Computed values

1. Al₅As₆In in P31m: r2SCAN meta-GGA V/N 23.7 Å³ per atom
2. C15 GdPt₂: DFT (PBEsol) unit-cell parameter a 7.613 Å, ρ 16.48 g/cm³, mean nearest-neighbor separation 2.846 Å; vs measured: a = 7.637 Å (MgCu2 type)
3. CaHf₂O₆Pb in P4/mmm: HSE06 hybrid DFT calculated energy gap 4.15 eV
4. O₆PbSrTi₂ in P4/mmm, -2% equibiaxial strain in (001): r²SCAN+rVV10 calculated energy gap 2.20 eV; vs measured: Pb0.5Sr0.5TiO3 (alloy): optical gap 3.55 eV (film)
5. FNi₂P in R3̄m: DFT (PBEsol) ρ 6.460 g/cm³, mean nearest-neighbor separation 2.231 Å, unit-cell parameter a 2.823 Å, c 18.70 Å, mean bond length between the Ni site and its 6 nearest neighbours 2.256 Å
6. AsBr₃Ca₃ in Pm3̄m, same cell size and shape as Ca₃AsCl₃: r2SCAN meta-GGA calculated minimum vertical band gap 1.835 eV
7. Si₂Sn in P3m1: DFT (PBE) density of states within about 0.4 eV of the Fermi energy 0.136 states/eV per atom
8. FLi, uniaxial strain ε = -0.8% along [001]: DFT (PBEsol) lowest ω_opt(Γ) (< 0 if imaginary) 297.8 cm-1, average high-frequency dielectric constant 2.084, n_avg (long-wavelength limit, mean over directions) 1.444, birefringence (n_e − n_o) -0.002; vs measured: unstrained FLi (Fm-3m): electronic permittivity 1.92; unstrained FLi (cubic, Fm-3m): refractive index 1.3915 (at 589 nm, 298 K)
9. LuO₄Ta in I4̄m2: DFT (PBE) hole conductivity effective mass (directional harmonic mean) 2.563 m0
10. GeSiCSn in Cm, +1.5% biaxial strain in the (001) plane, other dimensions held: DFT (PBEsol) density of states within about 0.2 eV of the Fermi energy 0.302 states/eV per atom
11. Al₃Cu₃Ni in Cm, under uniaxial strain of -2.25% in the [010] direction, other dimensions fixed: DFT (PBEsol) density of states within about 0.2 eV of the Fermi energy 0.242 states/eV per atom, E_strained − E_unstrained 3.638 meV/atom, axial stress under uniaxial loading (tensile positive) -3.921 GPa
12. Co₄TiW in F4̄3m: PET-OMat-S (machine-learned potential) enthalpy of formation -0.13 eV/atom
13. Br₄Sn in P2₁/c, applied [010]–[001] shear of +1.5%: r²SCAN+D3(BJ) calculated minimum vertical band gap 2.976 eV
14. Mo₂N₃Ta in P3̄m1, (101̄0) in-plane biaxial strain of +1.5%, no out-of-plane cell relaxation: DFT (PBEsol) density of states within about 0.4 eV of the Fermi energy 0.431 states/eV per atom, E_strained − E_unstrained 12.42 meV/atom, avg. in-plane stress (+ = tension) 12.74 GPa
15. GeHfO₈Zr₂ in Pm: DFT (PBEsol) enthalpy of formation -2.89 eV/atom
16. half-Heusler LiPZn, uniaxial strain ε = +1.5% along [110]: SCAN calculated energy gap 1.51 eV; vs measured: unstrained LiPZn (F-43m): band gap 2.04 eV (optical measurement at room temperature)
17. BiGeSbSe₄ in R3m: TPSS (remark: doubtful: it includes the strain energy of another functional's geometry) enthalpy of formation -0.07 eV/atom
18. rutile GeO₂ in P4₂/mnm, under uniaxial strain of +1.5% in the [110] direction, other dimensions fixed: DFT (PBE) E_strained − E_unstrained 2.474 meV/atom, axial stress under uniaxial loading (tensile positive) 5.871 GPa
19. Ge2HfSnO6 in P4/m: MACE-MPA-0 (machine-learned potential) enthalpy of formation -1.87 eV/atom
20. C₅GeSi₂ in Cm, uniaxial strain ε = -1% along [100]: HSE06@PBE calculated energy gap 2.04 eV
21. GeSi₁₁ in P3m1, same cell size and shape as PbSi₁₁: DFT (PBEsol) calculated minimum vertical band gap 1.224 eV
22. CdMgSeTe in P4/mmm, same cell size and shape as HgMgSeTe: DFT-LDA calculated energy gap 0.00 eV
23. AlCu in P4/mmm, +2.25% biaxial strain in the (001) plane: r2SCAN meta-GGA density of states within about 0.2 eV of the Fermi energy 0.279 states/eV per atom, ⟨v_F⟩ 9.010 10⁵ m/s, avg. in-plane stress (+ = tension) 0.849 GPa
24. O₅PbSe₂ in P2₁/c: PBE+rVV10L electron effective mass m* 1.81 m0